When Mn5Al2 intermetallic (R-3m) is calculated with HSE, the density of states within about 0.2 eV of the Fermi level is 0.379 states/eV per atom, the spin polarisation near the Fermi level is -39.54 % and the largest spin moment on one atom is 4.335 μB.
When As2Se3 (P-3m1) (under biaxial strain of +0.8% in the (0001) plane) is calculated with optB86b-vdW, the lowest optical phonon at the zone centre (negative if imaginary) is 65.12 cm⁻¹.
When Y4SbS3 (I4/mmm) is calculated with GGA-PBEsol (remark: doubtful: the average over energy may be far from the value at the Fermi level itself, and can even change the other way), the density of states within about 0.2 eV of the Fermi level is 0.429 states/eV per atom.
We ran HSE on MgBaAsBr (P4/nmm) and found that its volume is 29.5 Å³/atom.
When GaAl4As2Bi3 (I-4m2) is calculated with r²SCAN, the density is 5.635 g/cm³, the mean distance to the nearest neighbour is 2.617 Å, the lattice constant a is 4.309 Å, the lattice constant c is 30.29 Å and the mean distance from the Bi site to its 4 nearest neighbours is 2.708 Å.
As measured, LiO (P63/mmc) has a volume of 8.37 Å³/atom (diffraction). We ran WC on lithium oxide (LiO) (Pnma) and found that its volume is 8.3 Å³/atom.
When magnesium zinc lead bromide (MgZnPb2Br8) (C2/m) is calculated with vdW-DF-cx+U, the hole mass (harmonic mean over directions) is 0.862 m_e.
When RhCu2Al intermetallic (P4/mmm) is calculated with BLYP, the computed band gap is 0.00 eV.
We ran HSE on Al3AsSb2 (I-4m2) (+1.5% uniaxial strain parallel to [001]) and found that its computed smallest direct gap is 1.591 eV.
When Al2InPAs2 (Imm2) (at a pressure of 0.5 GPa) is calculated with r²SCAN, the lattice constant a is 4.059 Å, the lattice constant b is 12.12 Å, the lattice constant c is 5.739 Å, the density is 4.112 g/cm³, the mean distance to the nearest neighbour is 2.420 Å and the shortest distance from Al to its first shell of neighbours is 2.358 Å.
We ran GGA-PBEsol on potassium silver iridium chloride (K2AgIrCl6) (P-3m1) and found that its volume is 27.0 Å³/atom.
We ran r²SCAN on In4BSb5 (Imm2) (-0.5% biaxial strain in the (001) plane) (remark: without LO-TO splitting) and found that its highest zone-center phonon frequency is 525 cm-1.
When Sc4Ir3 (R-3m) is calculated with BEEF-vdW (remark: doubtful: it includes the strain energy of another functional's geometry), the formation energy is -0.91 eV/atom.
We ran MACE-MPA-0 (machine-learned potential) on MgK2GeS4 (I-42m) and found that its shear modulus (Hill average) is 14.28 GPa, its Young's modulus (Hill average) is 36.40 GPa, its elastic constant C11 is 45.03 GPa, its elastic constant C12 is 15.61 GPa, its elastic constant C13 is 9.97 GPa and its elastic constant C33 is 88.01 GPa.
We ran rev-vdW-DF2 on calcium tin sulfide (Ca2SnS3) (Immm) (remark: doubtful: it includes the strain energy of another functional's geometry) and found that its formation energy is -1.72 eV/atom.
When Mg3Sc2Au2Zn intermetallic (P-4m2) is calculated with r²SCAN, the volume is 18.6 Å³/atom.